[LDA] TiHf2C2(100) surface (space group C2/m, No. 12), 9.5 Å thick film: workfunction = 3.41 eV
[GGA-PBEsol] Na2TiNi2S4 (space group C2/m): E_form = -1.01 eV/atom
[r2SCAN+SOC] Y2Pd6P3 (space group P31m): electronic density of states near the Fermi level (within about 0.4 eV) = 0.415 states/eV per atom
[r²SCAN] Pd5Ge(110) surface (space group C2/m, No. 12), 8.9 Å thick film: electronic density of states near the Fermi level (within about 0.2 eV) = 0.580 states/eV per atom
[GGA-PBEsol] TiBr2, V substituting for Ti in a sheet, 12.5% V: workfunction = 4.01 eV
[AM05] Ni3C (trinickel carbide) (space group R-3c, No. 167), nitrogen replacing carbon (NC), site fraction 1/8 (remark: doubtful: it includes the strain energy of another functional's geometry): ΔE_sub = -0.43 eV
[HSE06] gamma-gallium(II) selenide (space group R3m, No. 160), rhenium replacing gallium (ReGa) (site 2 of 2), x_Re = 7.14%: calculated widest gap in the density of states around EF = 1.359 eV, calculated energy gap between occupied and unoccupied states = 1.359 eV [observed: undoped GaSe (R3m): band gap 2.0 eV]
[HSE06] scheelite-type zirconium orthogermanate, lead replacing germanium (PbGe), site fraction 1/4: a = 4.955 Å, c lattice constant = 10.59 Å, doped-site bond distance d_avg, averaged over the 4 nearest neighbours = 2.020 Å, change in average atomic volume = 4.267 %
[r²SCAN] Al2CuNiIr2Zr2 (space group P-4m2, No. 115): E_form = -0.75 eV/atom
[GGA-PBEsol] BiCuSr(11-20) surface (space group P63/mmc, No. 194), 9.2 Å thick film: E_vac − E_CBM = 3.26 eV
[HSE06] GaRh2V(100) surface (space group I4/mmm, No. 139), 3.9 Å thick film: magnetic moment per atom = 0.42 Bohr magnetons per atom
[SevenNet-l3i5 (machine-learned potential)] ilmenite-type zinc metagermanate: E_form = -1.55 eV/atom
[HSE06] Fe2Pt3Al (space group Cmmm), (010) surface, 11.7 Å film: magnetic moment per atom = 1.21 Bohr magnetons per atom
[HSE06] VAg3Te4 (space group Pmn21, No. 31), bromine replacing tellurium (Br_Te) (site 3 of 3), site fraction 1/16 (remark: doubtful: the moment doesn't fit the electron count, so bands are partly filled on this k-mesh): calculated energy gap between occupied and unoccupied states = 0.000 eV, total spin magnetic moment of the cell = 1.5 Bohr magnetons, maximum local spin moment = 1.848 Bohr magnetons
[r²SCAN] Al2MgGeO6(110) surface (space group C2/c, No. 15), 12.5 Å thick film (remark: doubtful: it includes the strain energy of another functional's geometry): specific surface energy = 1.13 J/m^2
[TM] Hf2O(010) surface (space group Pnnm, No. 58), 8.5 Å thick film (remark: doubtful: it includes the strain energy of another functional's geometry): specific surface energy = 3.00 J/m^2
[BEEF-vdW] Cu2LuO4 (space group I41/a, No. 88), zinc replacing copper (ZnCu), site fraction 1/8: electronic density of states near the Fermi level (within about 0.4 eV) = 0.315 states/eV per atom, spin polarisation in the vicinity of the Fermi level = 31.17 %, total spin magnetic moment of the cell = 2.89 Bohr magnetons, maximum local spin moment = 0.358 Bohr magnetons
[HSE06] Ga2Y4N(001) surface (space group I4/mmm, No. 139), 7.4 Å thick film: electronic density of states near the Fermi level (within about 0.2 eV) = 0.475 states/eV per atom
[rev-vdW-DF2] ordered PtSe1.75Te0.25 (space group P3m1, No. 156), arsenic replacing selenium (AsSe) (site 1 of 7), site fraction 1/21: ΔE_sub = 0.13 eV
[HSE06] Hf2Cu2Sc2AsS7 (space group P1, No. 1), small pair separation: calculated widest gap in the density of states around EF = 0.725 eV, calculated energy gap between occupied and unoccupied states = 0.725 eV
[r²SCAN] stannite copper cadmium germanium selenide(100) surface (space group I-42m, No. 121), 8.6 Å thick film: specific surface energy = 0.72 J/m^2
[LDA] WO2F2 (tungsten dioxydifluoride), 2D sheet: calculated widest gap in the density of states around EF = 0.459 eV, calculated energy gap between occupied and unoccupied states = 0.000 eV
[r2SCAN+D3(BJ)] Po2Bi2Se (space group C2/m, No. 12): cell volume per atom = 34.1 A^3/atom
[SOGGA] ordered Mg0.4Cd0.6S(100) surface (space group I-4m2, No. 119), 8.2 Å thick film: calculated Eg (direct) = 2.119 eV